[SevenNet-0 (machine-learned potential)] PdCsI3 in C2/m, no. 12 (remark: doubtful: it relaxed to a cell whose proportions differ from the given one's by over 8%): bulk modulus K = 7 GPa
[r2SCAN] SnLaMg in I4/mmm, no. 139: bulk modulus K = 53 GPa
[HSE06] RhLaSi in P4/nmm, no. 129 (remark: doubtful: it relaxed to a cell whose proportions differ from the given one's by over 8%): bulk modulus K = 61 GPa
[PBEsol] AlCs2Br5 in P4/mmm, no. 123: bulk modulus K = 11 GPa
[PBEsol] AcCsS2 in P63/mmc, no. 194: bulk modulus K = 37 GPa
[PBEsol] AgPt7 in Fm-3m, no. 225: bulk modulus K = 266 GPa
[PET-OMAD-S (machine-learned potential)] Cs4SSe in R-3m: bulk modulus K = 14 GPa
[PBEsol] Sn2YAl in I4/mmm, no. 139: bulk modulus K = 68 GPa
[PBEsol] NaAg3Cl3Br in P4/mmm: bulk modulus K = 47 GPa
[HSE06] In2TaTi3 in P4/mmm, no. 123: bulk modulus K = 121 GPa
[PBEsol] MgLi2I4 in C2/m, no. 12: bulk modulus K = 15 GPa
[PBEsol] Al9Pt2Sr in P6/mmm, no. 191: bulk modulus K = 87 GPa
[PET-OMAD-S (machine-learned potential)] B1 magnesium selenide: bulk modulus K = 63 GPa [experiment: bulk modulus 62.8 GPa (powder, energy-dispersive X-ray diffraction under pressure)]
[PBEsol] ZrBiCuS4 in Imma, no. 74: bulk modulus K = 77 GPa
[PBEsol] Pd2ZrMg in P4/mmm, no. 123: bulk modulus K = 113 GPa
[PBEsol] PbSrSe2 in P4/mmm, no. 123: bulk modulus K = 50 GPa
[PET-OMAD-S (machine-learned potential)] BeS in P42/mnm: bulk modulus K = 84 GPa [experiment: BeS (F-43m): bulk modulus 105 GPa]
[PBEsol] MgSn4Se5 in R-3m: bulk modulus K = 57 GPa
[LDA] TeAsBr in P3m1: bulk modulus K = 34 GPa
[PET-OMat-S (machine-learned potential)] GaAlLu6N2 in Fm-3m, no. 225: bulk modulus K = 95 GPa
[PET-OMat-S (machine-learned potential)] CuPtTiMg in F-43m, no. 216: bulk modulus K = 126 GPa
[r2SCAN] FeSi in Pm-3m: bulk modulus K = 268 GPa [experiment: bulk modulus 225 GPa (powder, experimental equation of state to 67 GPa)]
[HSE06] TaMnIr2 in I-4m2 (remark: not the ground state): bulk modulus K = 250 GPa
[HSE06] InPt2Mg in P4/mmm, no. 123: bulk modulus K = 153 GPa
[PBEsol] Ag7Co in Fmmm, no. 69: bulk modulus K = 125 GPa
[PET-OMat-S (machine-learned potential)] PdIrTi6 in I4/mmm, no. 139: bulk modulus K = 138 GPa
[PBEsol] SnZn2AuCa in I4mm, no. 107: bulk modulus K = 67 GPa
[PBEsol] CaGeF6 in R-3, no. 148: bulk modulus K = 10 GPa
[vdW-DF3-opt1] scandium niobate in F-43m, no. 216: bulk modulus K = 77 GPa
[SevenNet-l3i5 (machine-learned potential)] Lu2Co2Al in Immm: bulk modulus K = 98 GPa
[EAM (force field)] AgPdZr4 in Cmmm, no. 65 (remark: doubtful: it relaxed to a cell whose proportions differ from the given one's by over 8%): bulk modulus K = 121 GPa
[HSE12s] La3CdO in Pm-3m, no. 221: bulk modulus K = 64 GPa